First-principles data

Al3InSbAs3 (space group P3m1) by DFT-LDA -> energy of formation -0.28 eV/atom
BiSAt (space group P21/m) by HSE03 -> volume 39.7 Å³/atom
Mg2Cd3S4Se (space group R3m) by GGA-PBEsol -> bulk modulus 57 GPa
RuTiLiAs (space group F-43m) by PET-OMat-S+D3(BJ) (machine-learned potential) -> bulk modulus 162 GPa
In3NAsSb (space group P3m1), +1% strain applied along the [1-100] axis by optB86b-vdW -> calculated band gap 0.00 eV
Zr4ZnGa (space group I422) by SCAN (remark: doubtful: it includes the strain energy of another functional's geometry) -> energy of formation -0.40 eV/atom
MoHf2 (space group P4/mmm), constrained to the Ta2Mo lattice by r2SCAN meta-GGA -> density of states within about 0.2 eV of the Fermi level 1.252 states/eV per atom, Drude plasma energy (mean over directions) 5.793 eV, Drude plasma energy (in the basal plane) 6.422 eV, Drude plasma energy (along c) 4.266 eV, resistivity times mean free path, ρλ (mean over directions) 6.541 10⁻¹⁶ Ω m², resistivity times mean free path, ρλ (in the basal plane) 5.318 10⁻¹⁶ Ω m²
copper (space group Fm-3m), +1% isotropic strain within the (110) plane by GFN1-xTB (tight binding) -> volume 14.1 Å³/atom; vs measured: unstrained Cu (Fm-3m): volume 11.81 Å³/atom (diffraction)
V2Nb3CN4 (space group P3m1) by optB86b-vdW -> density of states within about 0.2 eV of the Fermi level 0.387 states/eV per atom
AgPdScY (space group Amm2) by optB88-vdW -> calculated band gap 0.00 eV
LaPtGe2Al (space group I4mm), constrained to the LaPtGe2Si lattice by SevenNet-l3i5 (machine-learned potential) (remark: without LO-TO splitting) -> top optical phonon 353 cm-1
BaGe2 (space group P-3m1) by HISS (remark: without LO-TO splitting) -> top optical phonon 230 cm-1
Ga2Se5 (space group I4/m) by SevenNet-0 (machine-learned potential) -> elastic constant C44 14.10 GPa, Poisson's ratio (Hill average) 0.218, longitudinal speed of sound in a polycrystal 2.784 km/s, transverse speed of sound in a polycrystal 1.672 km/s, elastic Debye temperature 184.2 K
Nb2Ta4C3 (space group P31m) by SevenNet-l3i5 (machine-learned potential) -> lowest optical phonon at the zone centre (negative if imaginary) 127.6 cm⁻¹
AgHgPSe4 (space group Pc) by DD-RSH-CAM -> calculated band gap 1.99 eV
lithium nitride (space group Pm-3m), -1% strain applied along the [001] axis by GGA-PBEsol -> energy relative to the unstrained cell 0.531 meV/atom, uniaxial stress, positive in tension -1.173 GPa
GaInZnTe2Se2 (space group C2) by PBE0 -> volume 29.3 Å³/atom
MoZrTi2C4 (space group Pmmm) by PET-OMat-S (machine-learned potential) -> bulk modulus 261 GPa
In2Bi2Se5 (space group P-3m1) by DFT-LDA -> calculated band gap 0.00 eV
Mg2Ge3S3Se2 (space group R-3m) by HSE06 hybrid DFT -> energy of formation -0.64 eV/atom
CuAu-ordered GaInP2 (space group P-4m2) by RPA@r2SCAN -> energy of formation -0.39 eV/atom
SnGe5N8 (space group Pm) by HSEsol+SOC -> volume 12.7 Å³/atom
TlYTe2 (space group R-3m) by GGA-PBEsol -> volume 32.9 Å³/atom
Ta2LuK3O8 (space group P-3m1), constrained to the K3LuV2O8 lattice by DD-r2SCANH -> calculated band gap 7.70 eV